Compound & Symmetry & System & Theory & Remark & Result & lab value \\
\hline
tetragonal SnPb3Te4 & P4/mmm, no. 123 & - & DFT-PBE & - & density ρ 7.456 g cm⁻³; avg. NN distance rNN 3.248 Å; lattice constant a 4.614 Å; c lattice constant 13.08 Å; mean bond length at the Te site for 6-fold coordination 3.265 Å & - \\
AlSb & P3m1 & neutral Al vacancy, under -0.75% of biaxial strain in the (0001) plane, 36-atom cell, Al-rich & DFT (LDA) & doubtful: it includes the strain energy of another functional's geometry & formation energy 2.6 eV & - \\
cubic Na3Bi (trisodium bismuthide) & Fm-3m, no. 225 & (110) surface, d_slab = 16.1 Å & DFT (LDA) & - & calculated band gap Eg 0.0 eV & Na3Bi (6-layer polytype, P63/mmc): band gap = 0.07 eV (film, 3 layers, 4.5 K, scanning tunnelling spectroscopy) \\
VP (vanadium monophosphide) & - & (10-10)-oriented film, t ≈ 8 Å, outermost P atoms replaced with As & WC & doubtful & net magnetic moment μ 0.2 μB/atom & - \\
orthorhombic NbPb2AlO6 & Pmm2, no. 25 & - & HSEsol & - & calculated band gap Eg 2.8 eV & - \\
triclinic Bi2Sb4Te9 & P1, no. 1 & - & r2SCAN0 & - & calculated max. energy gap near EF 1.336 eV; calculated occupied-unoccupied gap 1.336 eV & - \\
monoclinic Ni3Pt & C2/m, no. 12 & (001) surface, d_slab = 8.5 Å & DFT (LDA) & - & WF 5.4 eV & - \\
orthorhombic TiGeO4 & Cmmm, no. 65 & (100) surface, d_slab = 12.8 Å & RPBE & doubtful: it includes the strain energy of another functional's geometry & surface energy 0.2 J/m^2 & - \\
CsCl-type PdAl & - & Sc atom occupying an Al lattice site, sublattice concentration 1/16 & DFT-PBEsol & - & density of states N(E) averaged over approximately EF ± 0.4 eV 0.330 states/eV per atom & - \\
ScIn2Al3N6 & Cm & - & PET-OMat-S (machine-learned potential) & - & G_VRH 72.53 GPa; Young's modulus E in the Hill approximation 187.8 GPa; highest Gamma-point phonon wavenumber of the calculated cell 719.7 cm^-1; ν_VRH 0.295; vL (polycrystal) 7.288 km/s; polycrystalline shear wave velocity 3.931 km/s & - \\
monoclinic Mg2Si2As3P & C2, no. 5 & - & DFT-PBEsol & doubtful & static dielectric constant 12 & - \\
NbNiSi & F-43m & - & DFT (LDA) & - & E_f -0.5 eV atom⁻¹ & - \\